{"compound": "Cu2CdSnTe4", "space_group": "I-42m", "system": "zinc incorporated on the cadmium sublattice, sublattice concentration 1/4", "method": "HISS", "remark": "doubtful", "calculated largest spacing between adjacent energy levels near the Fermi level [eV]": 0.892}
{"compound": "Cd2Hg2Zn3Te7", "space_group": "Cm", "method": "DFT (r2SCAN)", "calculated largest spacing between adjacent energy levels near the Fermi level [eV]": 0.574, "calculated HOMO-LUMO gap [eV]": 0.574}
{"compound": "orthorhombic CdP2", "system": "tellurium incorporated on the phosphorus sublattice (site 2 of 2), sublattice concentration 1/16", "expt.": "undoped CdP2 (P43212): band gap 2.06 eV (single crystal, 300 K)", "method": "hybrid DFT (HSE06)", "calculated largest spacing between adjacent energy levels near the Fermi level [eV]": 1.301, "calculated HOMO-LUMO gap [eV]": 0.000}
{"compound": "Rb2MgCdF6", "space_group": "Fm-3m", "method": "DFT (PBEsol)", "calculated largest spacing between adjacent energy levels near the Fermi level [eV]": 5.082, "calculated HOMO-LUMO gap [eV]": 5.082}
{"compound": "BN", "space_group": "P-6m2", "expt.": "optical gap 6.04 eV (deep-UV cryogenic micro-photoluminescence of the exciton)", "method": "r2SCAN+rVV10", "calculated largest spacing between adjacent energy levels near the Fermi level [eV]": 4.864, "calculated HOMO-LUMO gap [eV]": 4.864}
{"compound": "fergusonite LaNbO4", "system": "cadmium incorporated on the niobium sublattice, sublattice concentration 1/4", "expt.": "undoped LaNbO4 (monoclinic fergusonite, C2/c): band gap 4.35 eV (powder, UV-vis diffuse reflectance)", "method": "DFT (PBEsol)", "calculated largest spacing between adjacent energy levels near the Fermi level [eV]": 2.921, "calculated HOMO-LUMO gap [eV]": 0.000}
{"compound": "Na2AgTlF6", "space_group": "R3", "method": "DD-RSH-CAM", "remark": "doubtful", "calculated largest spacing between adjacent energy levels near the Fermi level [eV]": 5.851}
{"compound": "YAgZrS4", "space_group": "Imma", "system": "chlorine incorporated on the sulfur sublattice (next to 1 Ag, 2 Y and 1 Zr), sublattice concentration 1/16", "method": "AM05", "calculated largest spacing between adjacent energy levels near the Fermi level [eV]": 0.671, "calculated HOMO-LUMO gap [eV]": 0.000}
{"compound": "Na2HgSnSe4", "space_group": "I-4", "system": "In substituting for Hg, 1 in 4", "method": "DFT (PBEsol)", "calculated largest spacing between adjacent energy levels near the Fermi level [eV]": 1.012, "calculated HOMO-LUMO gap [eV]": 0.000}
{"compound": "Sr2CdAsSb", "space_group": "Cmc21", "system": "tin incorporated on the antimony sublattice, sublattice concentration 1/6", "method": "mTASK", "calculated largest spacing between adjacent energy levels near the Fermi level [eV]": 1.097, "calculated HOMO-LUMO gap [eV]": 0.000}
{"compound": "hexagonal GeO2", "system": "iridium incorporated on the germanium sublattice, sublattice concentration 1/9", "expt.": "undoped GeO2 (hexagonal, quartz type, P3121): band gap 6.6 eV", "method": "HISS", "calculated largest spacing between adjacent energy levels near the Fermi level [eV]": 3.483, "calculated HOMO-LUMO gap [eV]": 3.483, "net magnetic moment of the simulation cell (spin only) [μ_B]": 1, "maximum local spin moment [μ_B]": 0.508}
{"compound": "MgMnO2", "space_group": "C2/m", "method": "DD-RSH-CAM", "calculated largest spacing between adjacent energy levels near the Fermi level [eV]": 5.165, "calculated HOMO-LUMO gap [eV]": 5.165, "maximum local spin moment [μ_B]": 4.527}
{"compound": "Ba2CuSi2O7", "space_group": "P-421m", "system": "chlorine incorporated on the oxygen sublattice (site 1 of 3), sublattice concentration 1/28", "method": "hybrid DFT (HSE06)", "remark": "doubtful", "calculated largest spacing between adjacent energy levels near the Fermi level [eV]": 2.363}
{"compound": "matlockite-type BaFI", "space_group": "P4/nmm", "method": "DFT-LDA", "calculated largest spacing between adjacent energy levels near the Fermi level [eV]": 3.875, "calculated HOMO-LUMO gap [eV]": 3.875}
{"compound": "In2Si2O7", "space_group": "C2/m", "system": "H substituting for O (site 3 of 3), 1 in 28", "method": "hybrid DFT (HSE06)", "calculated largest spacing between adjacent energy levels near the Fermi level [eV]": 4.404, "calculated HOMO-LUMO gap [eV]": 0.000}
{"compound": "InGa5Al2N8", "space_group": "C222", "system": "neutral interstitial hydrogen atom, supercell of 32 atoms", "method": "DFT (r2SCAN)", "calculated largest spacing between adjacent energy levels near the Fermi level [eV]": 2.182, "calculated HOMO-LUMO gap [eV]": 0.000}
{"compound": "Ba4PbSn3O12", "space_group": "Im-3m", "system": "aluminum incorporated on the tin sublattice, sublattice concentration 1/6", "method": "DFT (PBEsol)", "remark": "doubtful", "calculated largest spacing between adjacent energy levels near the Fermi level [eV]": 0.624}
{"compound": "ordered Ga0.75Al0.25P", "space_group": "P3m1", "system": "indium incorporated on the aluminum sublattice (site 1 of 2), sublattice concentration 1/6", "method": "DFT (PBEsol)", "calculated largest spacing between adjacent energy levels near the Fermi level [eV]": 1.318, "calculated HOMO-LUMO gap [eV]": 1.318}
{"compound": "Ga2Al2NP3", "space_group": "P1", "system": "neutral Ga vacancy (next to 1 N), 32-atom cell", "method": "LAK", "calculated largest spacing between adjacent energy levels near the Fermi level [eV]": 0.352, "calculated HOMO-LUMO gap [eV]": 0.000}
{"compound": "Sr3IrO6", "space_group": "P21/c", "method": "r2SCAN0", "remark": "not the ground state", "calculated largest spacing between adjacent energy levels near the Fermi level [eV]": 2.854, "calculated HOMO-LUMO gap [eV]": 2.854, "maximum local spin moment [μ_B]": 1.521}
{"compound": "Cd2Sn3ZnO6", "space_group": "Cm", "system": "neutral interstitial fluorine atom, supercell of 24 atoms", "method": "HSE06+D3(BJ)", "calculated largest spacing between adjacent energy levels near the Fermi level [eV]": 0.829, "calculated HOMO-LUMO gap [eV]": 0.000}
{"compound": "K2NaFeO3", "space_group": "Cmme", "method": "DD-PBE0", "calculated largest spacing between adjacent energy levels near the Fermi level [eV]": 4.456, "calculated HOMO-LUMO gap [eV]": 4.456, "maximum local spin moment [μ_B]": 3.828}
{"compound": "SrFeO6I", "space_group": "P312", "system": "neutral oxygen monovacancy, supercell of 27 atoms", "method": "DFT (PBEsol)", "remark": "not the ground state; doubtful: two programs disagree under PBEsol", "calculated largest spacing between adjacent energy levels near the Fermi level [eV]": 0.284}
{"compound": "ZnO", "space_group": "Pm-3n", "system": "neutral oxygen monovacancy, supercell of 24 atoms", "expt.": "undoped ZnO (phase not stated): band gap 3.37 eV (bulk literature value)", "method": "hybrid DFT (HSE06)", "calculated largest spacing between adjacent energy levels near the Fermi level [eV]": 3.000, "calculated HOMO-LUMO gap [eV]": 3.000}
{"compound": "ScIn6GaN8", "space_group": "Pm", "method": "DFT-LDA", "calculated largest spacing between adjacent energy levels near the Fermi level [eV]": 0.339, "calculated HOMO-LUMO gap [eV]": 0.339}
{"compound": "ZrTi2SnS8", "space_group": "P3m1", "system": "neutral Ti vacancy (site 2 of 2), 36-atom cell", "method": "DFT (r2SCAN)", "calculated largest spacing between adjacent energy levels near the Fermi level [eV]": 0.574, "calculated HOMO-LUMO gap [eV]": 0.574}
{"compound": "CaGa2As2", "space_group": "P63/mmc", "method": "Hartree-Fock", "calculated largest spacing between adjacent energy levels near the Fermi level [eV]": 5.509, "calculated HOMO-LUMO gap [eV]": 5.509}
{"compound": "delafossite CuAlO2", "space_group": "R-3m", "system": "tantalum incorporated on the copper sublattice, 6.25% Ta substitution", "method": "hybrid DFT (HSE06)", "calculated largest spacing between adjacent energy levels near the Fermi level [eV]": 0.963, "calculated HOMO-LUMO gap [eV]": 0.935, "net magnetic moment of the simulation cell (spin only) [μ_B]": 2, "maximum local spin moment [μ_B]": 0.657}
{"compound": "zircon-type BiVO4", "system": "chromium incorporated on the vanadium sublattice, sublattice concentration 1/6", "method": "hybrid DFT (HSE06)", "calculated largest spacing between adjacent energy levels near the Fermi level [eV]": 2.066, "calculated HOMO-LUMO gap [eV]": 2.066, "net magnetic moment of the simulation cell (spin only) [μ_B]": 1, "maximum local spin moment [μ_B]": 0.835}
{"compound": "Mg2Pb5S7", "space_group": "C2/m", "system": "P substituting for S (site 1 of 4), 1 in 21", "method": "hybrid DFT (HSE06)", "calculated largest spacing between adjacent energy levels near the Fermi level [eV]": 0.362, "calculated HOMO-LUMO gap [eV]": 0.000}
{"compound": "NaGaGeO4", "space_group": "I-4", "system": "sulfur incorporated on the oxygen sublattice, sublattice concentration 1/20", "method": "DFT (r2SCAN)", "calculated largest spacing between adjacent energy levels near the Fermi level [eV]": 3.477, "calculated HOMO-LUMO gap [eV]": 3.477}
{"compound": "CdZnSe2", "space_group": "C2", "system": "neutral Zn vacancy (site 1 of 3), 36-atom cell", "expt.": "undoped CdZnSe2 (alloy, F-43m): band gap 2.1 eV (experimental value quoted from Adachi's 2009 compilation)", "method": "hybrid DFT (HSE06)", "remark": "doubtful: a hybrid seldom loses a moment, so this one has probably kept a false state from its start", "calculated largest spacing between adjacent energy levels near the Fermi level [eV]": 1.688, "calculated HOMO-LUMO gap [eV]": 0.000, "net magnetic moment of the simulation cell (spin only) [μ_B]": 0.000, "maximum local spin moment [μ_B]": 0.000}